{"formula": "MgNaO4V", "sg": "Cmcm", "xc": "r2SCAN", "total magnetic moment per atom [Bohr magnetons per atom]": 0.00}
{"formula": "AsGaIn2P2", "sg": "Cm", "xc": "PET-OMat-S (machine-learned potential)", "remark": "without LO-TO splitting", "highest phonon wavenumber at q = 0 (without LO–TO splitting) [cm-1]": 326}
{"formula": "Si4TaTi2V", "sg": "Pmmm", "case": "+1.2% [100] uniaxial strain", "xc": "PBEsol", "density of states within about 0.2 eV of the Fermi energy [states/eV per atom]": 0.582, "energy relative to the unstrained structure [meV atom⁻¹]": 0.915, "longitudinal stress in uniaxial tension (+) or compression (−) [GPa]": 1.868}
{"formula": "BIn2Sb3", "sg": "P-3m1", "xc": "PBEsol", "density [g/cm^3]": 7.206, "avg. NN distance rNN [Å]": 2.868, "lattice parameter a [Å]": 3.453, "lattice parameter c [Å]": 13.52, "average nearest-neighbor distance at the 6-coordinate B site [Å]": 2.433}
{"formula": "ordered Mg0.25Zn0.75Se", "sg": "P3m1", "case": "biaxially strained by +3% in the (0001) plane", "xc": "PBE", "lattice strain Δd/d0 of the (0001) planes [%]": -1.839}
{"formula": "GeN8Si4Sn", "sg": "Pm", "case": "biaxially strained by +1.5% in the (001) plane", "xc": "PBE", "lattice parameter a [Å]": 8.065, "lattice parameter b [Å]": 3.085, "lattice parameter c [Å]": 7.909, "density [g/cm^3]": 4.061, "avg. NN distance rNN [Å]": 1.783, "shortest Si nearest-neighbour distance [Å]": 1.730}
{"formula": "As2In4PSb", "sg": "Amm2", "case": "+1.6% strain along [010], no Poisson relaxation", "xc": "r2SCAN", "energy relative to the unstrained structure [meV atom⁻¹]": 2.266, "longitudinal stress in uniaxial tension (+) or compression (−) [GPa]": 1.520}
{"formula": "NbO4Sc", "sg": "P21", "xc": "PBE", "remark": "doubtful", "effective mass of electrons [m₀]": 2.91}
{"formula": "RbNbN2", "sg": "R-3m", "xc": "PBEsol", "hole effective mass (harmonic mean over directions) [m₀]": 0.306}
{"formula": "BaSc2Si2", "sg": "P4mm", "xc": "PET-OMAD-S+D3(BJ) (machine-learned potential)", "lowest ω_opt(Γ) (< 0 if imaginary) [cm-1]": 69.72}
{"formula": "ordered W0.5Mo0.5O3", "case": "2D sheet, -0.8% in-plane biaxial strain", "xc": "PET-MAD-S 1.6 (machine-learned potential)", "energy relative to the unstrained structure [meV atom⁻¹]": 1.963, "average in-plane stress (tensile positive) [N/m]": -2.280}
{"formula": "CoGe4Pt3", "sg": "Pm", "case": "biaxially strained by +1.5% in the (001) plane", "xc": "PBE", "remark": "doubtful: the average over energy may be far from the value at the Fermi level itself, and can even change the other way", "density of states within about 0.2 eV of the Fermi energy [states/eV per atom]": 0.366}
{"formula": "Ca4O5Zn", "sg": "I4/mmm", "xc": "LDA", "volume per atom [Å³/atom]": 12.5}
{"formula": "glaserite-type K3NaO8Se2", "sg": "P-3m1", "case": "-3% [1-100] uniaxial strain", "xc": "MACE-MPA-0 (machine-learned potential)", "energy relative to the unstrained structure [meV atom⁻¹]": 2.147, "longitudinal stress in uniaxial tension (+) or compression (−) [GPa]": -1.376}
{"formula": "FeMnNiPt", "sg": "Pmm2", "xc": "MACE-MPA-0 (machine-learned potential)", "E_form [eV per atom]": -0.16}
{"formula": "Al2As2PSb", "sg": "Imm2", "xc": "PET-MAD-S 1.6 (machine-learned potential)", "lowest ω_opt(Γ) (< 0 if imaginary) [cm-1]": 62.61}
{"formula": "HfPdSiW", "sg": "Pmmm", "xc": "PBE", "remark": "without LO-TO splitting", "highest phonon wavenumber at q = 0 (without LO–TO splitting) [cm-1]": 266}
{"formula": "LaO6ScSnTi", "sg": "F-43m", "xc": "AM05", "remark": "doubtful: it includes the strain energy of another functional's geometry", "E_form [eV per atom]": -2.99}
{"formula": "KO6ScTi2", "sg": "P4/mmm", "xc": "HSE06", "theoretical band gap [eV]": 2.87}
{"formula": "MnPtNi6", "sg": "P4/mmm", "xc": "vdW-DF-C09", "remark": "doubtful: it includes the strain energy of another functional's geometry", "E_form [eV per atom]": -0.04}
{"formula": "HfS4Sn", "case": "2D sheet, ε = +4.5% along the shortest lattice translation, zero transverse strain", "xc": "PET-MAD-S 1.6 (machine-learned potential)", "energy relative to the unstrained structure [meV atom⁻¹]": 17.64, "uniaxial membrane stress (negative in compression) [N/m]": 3.103}
{"formula": "Hf2O6PbSn", "sg": "P4/mmm", "xc": "MACE-MPA-0 (machine-learned potential)", "E_form [eV per atom]": -2.65}
{"formula": "CdMnS2", "sg": "Cm", "case": "with the lattice vectors of CdZnS2", "xc": "mBJ", "total magnetic moment per atom [Bohr magnetons per atom]": 1.25}
{"formula": "O9Pb3SnTi2", "sg": "P4/mmm", "case": "external pressure of 12 GPa", "xc": "r2SCAN", "ΔV/V [%]": -5.565}
{"formula": "hexagonal-diamond Ge", "sg": "P63/mmc", "case": "biaxially strained by +0.75% in the (0001) plane", "measured": "unstrained Ge (Fd-3m): volume 22.64 Å³/atom (298 K, diffraction)", "xc": "Tersoff (force field)", "volume per atom [Å³/atom]": 22.9}
{"formula": "ordered Na0.5Li0.5Cl", "sg": "P4/mmm", "xc": "GW (G₀W₀@PBE)", "theoretical direct gap Eg,dir [eV]": 8.241}
{"formula": "C3Nb2Ta", "sg": "Immm", "case": "biaxially strained by -2.4% in the (100) plane", "xc": "MACE-MPA-0 (machine-learned potential)", "energy relative to the unstrained structure [meV atom⁻¹]": 27.95, "average in-plane stress (tensile positive) [GPa]": -16.95}
{"formula": "ordered PdSi0.25Ge0.75", "sg": "P21/m", "xc": "r2SCAN+SOC", "theoretical band gap [eV]": 0.00}
{"formula": "GeSe", "case": "2D sheet", "xc": "PBE+D3", "remark": "doubtful", "ionization potential (IP) [eV]": 5.28}
{"formula": "ordered Hf0.75Zr0.25O2", "sg": "I-42m", "xc": "PBEsol", "lattice parameter a [Å]": 5.036, "lattice parameter c [Å]": 10.29, "density [g/cm^3]": 9.610, "avg. NN distance rNN [Å]": 2.059}
{"formula": "CaCu2Sb2Sr", "sg": "P-3m1", "case": "+2% [0001] uniaxial strain", "xc": "PBE", "theoretical band gap [eV]": 0.00}
{"formula": "Na2O", "sg": "Pn-3m", "measured": "Na2O (Fm-3m): volume 14.25 Å³/atom (diffraction)", "xc": "PBEsol", "volume per atom [Å³/atom]": 21.0}